Compound, Symmetry, Case, Theory, Remark, Result, measured
Zr₂HfSe₃Te₃, P3m1, "neutral tellurium vacancy (site 2 of 3), 36-atom cell", HSE06+D3(BJ), -, "near-Fermi-level density of states (DOS, window half-width ≈ 0.4 eV) 0.214 states/eV per atom", -
MnMg₃O₄, Cmmm, -, TASK, -, largest on-site spin moment 4.573 μ_B, -
delafossite copper indium oxide, R3̄m, "lutetium-for-indium substitution, 1 in 7", PBEsol0, -, computed largest spacing between adjacent energy levels near the Fermi level 2.632 eV; computed E_LUMO − E_HOMO 2.632 eV, -
MnCaGe₂O₇, C2, "neutral manganese-on-germanium antisite, 33-atom cell, from the pure elements", r2SCAN+rVV10, -, energy of formation 0.32 eV, -
NaKC₂, Pnma, -, DFT (r2SCAN), -, a-axis lattice constant 7.356 angstrom; cell length b 5.471 angstrom; lattice constant c 7.598 angstrom, "a = 7.397, b = 5.422, c = 7.737 Å (295 K, powder XRD, on the paper's own axes)"
Al₂Mo₂Ti₃C₃, R3m, "neutral carbon vacancy (site 3 of 3), 40-atom cell", DFT (r2SCAN), -, "near-Fermi-level density of states (DOS, window half-width ≈ 0.4 eV) 0.486 states/eV per atom", -
HgCdTe₂, I4̄2d, "lead-for-cadmium substitution, 1 in 8", r2SCAN+rVV10, -, cell spin magnetic moment 0.000 μ_B; largest on-site spin moment 0.000 μ_B, -
zirconium ditelluride, C2/m, "(010) face, 3.9 Å film", optB88-vdW, -, VBM depth below vacuum 5.11 eV, -
MgB₂GeO₆, R3̄, "neutral boron vacancy, 40-atom cell, from the pure elements", DFT (r2SCAN), -, energy of formation 10.70 eV, -
γ2-Al₈Mn₅, -, "copper-for-manganese substitution (next to 7 Al and 5 Mn), 1 in 10", DFT (r2SCAN), -, a-axis lattice constant 12.85 angstrom; lattice constant c 7.802 angstrom; mean distance between the dopant and its 12 nearest neighbours 2.703 angstrom; volume change per atom -0.230 %, -
Ta₁₀Ge₅Si, F222, "neutral germanium vacancy (10-fold site), 32-atom cell, from the pure elements", r2SCAN+SOC, doubtful: it includes the strain energy of another functional's geometry, energy of formation 3.69 eV, -
Cd₄STe₃, Amm2, "arsenic-for-sulfur substitution, 1 in 4", DFT (r2SCAN), -, computed largest spacing between adjacent energy levels near the Fermi level 0.802 eV; computed E_LUMO − E_HOMO 0.000 eV, -